Calculated properties

According to r²SCAN, Ag4TeO4(SO4) (space group C2/c) has a volume of 13.9 Å³ per atom.

At the r²SCAN level, Os3S8 (space group R-3) shows a volume of 16.7 Å³ per atom.

According to r²SCAN, La2Pt2O7 (space group Fd-3m) has a volume of 13.3 Å³ per atom.

At the r²SCAN level, the W-Mo compound W7Mo (space group Im-3m, no. 229) shows a volume of 15.9 Å³ per atom.

At the r²SCAN level, TiBe2C2 (titanium beryllium carbide) (space group P-3m1, no. 164) shows a volume of 8.1 Å³ per atom.

According to HSE, AlAs (aluminum arsenide) (space group Pbca, no. 61) has a volume of 24.1 Å³ per atom. As measured, AlAs (F-43m) has a volume of 22.67 Å³/atom (diffraction).

At the HSEsol level, Bi16Ge2Si10O47(O2) (space group P1, no. 1) shows a volume of 14.2 Å³ per atom.

According to HSE, Ca3Al2Hf2SiO12 (space group I4_1/acd, no. 142) has a volume of 12.0 Å³ per atom.